Computed values

crystal  symmetry  case  theory  result  experiment
CrAsS4  C2/m, No. 12  input structure: variant 1 in space group C2/m  HSE06  calculated band gap 1.4 eV  -
wolframite-type magnesium tungstate  -  +0.75% [100] uniaxial strain  PBEsol  volume 11 Å³ per atom  unstrained MgWO4 (P2/c): volume = 10.98 Å³/atom (diffraction)